Computed values

According to GGA-PBE, trigonal Ga2SiTe (11-20) (P3m1, no. 156) (4.1-Å-thick slab) has an E_vac − E_VBM of 5.22 eV. At the GGA-PBEsol level, the (001) surface of GeSiO4 (P21) (14.1 Å film) shows an E_vac − E_VBM of 8.08 eV. At the GGA-PBEsol level, rhombohedral ordered Sc0.75In0.25N (11-20) (R-3m, no. 166) (8.0-Å-thick slab) shows an E_vac − E_VBM of 3.76 eV. According to vdW-DF-cx, the (100) surface of BaH2 (Pnma) (16.6 Å film) has an E_vac − E_VBM of 4.47 eV. According to GGA-PBEsol, monoclinic Ge2Si (100) (C2/m, no. 12) (slab thickness 17.8 Å, H-passivated) has an E_vac − E_VBM of 4.32 eV. According to WC, trigonal ordered Hg0.25Mg0.75S0.75Se0.25 (11-20) (P3m1, no. 156) (8.3-Å-thick slab) has an E_vac − E_VBM of 5.96 eV. According to r²SCAN+D3(BJ), a 2D form of trigonal ordered GaSe0.5S0.5 (P3m1, no. 156) (2 ML) (remark: doubtful) has an E_vac − E_VBM of 6.09 eV. At the WC level, w-BN (10-10) (11.0-Å-thick slab) shows an E_vac − E_VBM of 6.46 eV. According to PW91, a sheet of Sb2Te3 (R-3m) (2 layers) has an E_vac − E_VBM of 3.88 eV. At the r²SCAN level, wurtzite Si0.5Ge0.5 (10-10) (slab thickness 10.2 Å, H-passivated) shows an E_vac − E_VBM of 4.52 eV. At the GGA-PBE level, the (100) surface of Si2CN4 (Aea2) (11.1 Å film) shows an E_vac − E_VBM of 6.57 eV. According to HSE06@PBE, trigonal ordered ZnS0.5Se0.5 (11-20) (P3m1, no. 156) (3.9-Å-thick slab) has an E_vac − E_VBM of 6.91 eV. At the LDA level, chalcopyrite AgGaS2 (110) (I-42d, no. 122) (4.0-Å-thick slab) shows an E_vac − E_VBM of 6.50 eV. At the LDA level, tetragonal Bi2O2Se (100) (I4/mmm, no. 139) (3.9-Å-thick slab) shows an E_vac − E_VBM of 5.16 eV. In the lab, Bi2O2Se (I4/mmm) shows an ionisation energy of 5.1 eV (n-type, valence band level). At the GGA-PBE level, m-HfO2 (010) (7.8-Å-thick slab) shows an E_vac − E_VBM of 3.79 eV. According to GGA-PBE, a sheet of Sb4AsTe4Br (remark: doubtful) has an E_vac − E_VBM of 5.03 eV. According to r²SCAN, monoclinic B2NAs (010) (C2/m, no. 12) (6.6-Å-thick slab) has an E_vac − E_VBM of 5.11 eV. At the GGA-PBE level, trigonal SnO2 (0001) (P3121, no. 152) (12.8-Å-thick slab) shows an E_vac − E_VBM of 7.36 eV. Experimentally, SnO2 (rutile, P42/mnm) has an ionisation energy of 8.5 eV. According to LDA, rhombohedral ordered Sn0.5Ge0.5 (0001) (R-3m, no. 166) (slab thickness 7.2 Å, H-passivated) has an E_vac − E_VBM of 4.50 eV. At the vdW-DF-cx level, tetragonal In3P2As (100) (I-4m2, no. 119) (4.3-Å-thick slab) shows an E_vac − E_VBM of 5.16 eV. At the GGA-PBE level, rhombohedral ordered CdS0.6Se0.4 (11-20) (R3m, no. 160) (8.5-Å-thick slab) shows an E_vac − E_VBM of 5.88 eV. According to GGA-PBE, a 2D form of orthorhombic Ge2NCl (Pmn21, no. 31) (layer number N = 1) has an E_vac − E_VBM of 5.29 eV. At the GGA-PBEsol level, monoclinic ordered Hf0.5Ti0.5O2 (010) (Pc, no. 7) (9.4-Å-thick slab) shows an E_vac − E_VBM of 7.62 eV. At the LDA level, tetragonal MgC2 (001) (I4/mmm, no. 139) (8.4-Å-thick slab) shows an E_vac − E_VBM of 7.03 eV.